When MnTiO3-I is calculated with hybrid DFT (HSE06), the net magnetic moment is 0.00 μB/atom.
We ran DFT (r2SCAN) on Ni5As (space group Cmmm) and found that its net magnetic moment is 0.34 μB/atom.
When Co4Mn3Fe (space group Im-3m, No. 229) is calculated with DFT (LDA), the net magnetic moment is 2.04 μB/atom.
When Mn2Co3Al (space group Cmmm, No. 65) is calculated with WC, the net magnetic moment is 1.34 μB/atom.
When MnCd3O4 (space group Pmmm) is calculated with DFT (LDA) (remark: not the ground state), the net magnetic moment is 0.61 μB/atom.
We ran DFT (LDA) on Li2AuCoO4 (space group Pm) and found that its net magnetic moment is 0.00 μB/atom.
When Sc4NbV3Si4 (space group I-42m, No. 121) is calculated with PBEsol+SOC, the net magnetic moment is 0.02 μB/atom.
We ran DFT (LDA) on Fe5Ga (space group C2/m, No. 12) (+0.8% uniaxial strain along [010]) and found that its net magnetic moment is 1.88 μB/atom.
We ran r2SCAN0 on NiPbF6 (space group R-3, No. 148) and found that its net magnetic moment is 0.25 μB/atom.
We ran DFT (r2SCAN) on CrCo3 (space group Pm-3m, No. 221) (on the lattice of CrPd3) and found that its net magnetic moment is 1.34 μB/atom.
When HfV2N (space group P4/nmm, No. 129) (on the lattice of HfTa2N) is calculated with DFT (r2SCAN) (remark: doubtful), the net magnetic moment is 0.25 μB/atom.
When SrNiMnZn (space group R3m, No. 160) is calculated with DFT (r2SCAN), the net magnetic moment is 1.05 μB/atom.
We ran HSE12s on Sr2AuCoSi2 (space group P-4m2) (remark: not the ground state) and found that its net magnetic moment is 0.33 μB/atom.
When MnHgCl2 (space group C2/m, No. 12) (+2.4% biaxial strain in the (010) plane, other dimensions held) is calculated with DFT (r2SCAN), the net magnetic moment is 0.00 μB/atom.
When AlB2-type CrB2 (space group P6/mmm, No. 191) (+1.5% shear strain between [1-100] and [11-20]) is calculated with MS-B86bl, the net magnetic moment is 0.64 μB/atom.
When D022 VPt3 (space group I4/mmm, No. 139) (+2% biaxial strain in the (100) plane) is calculated with DFT-PBEsol, the net magnetic moment is 0.13 μB/atom. Experiment gives unstrained VPt3 (I4/mmm) a saturation moment per atom of 0.025 μB (4.2 K, high-field magnetization to 150 kOe).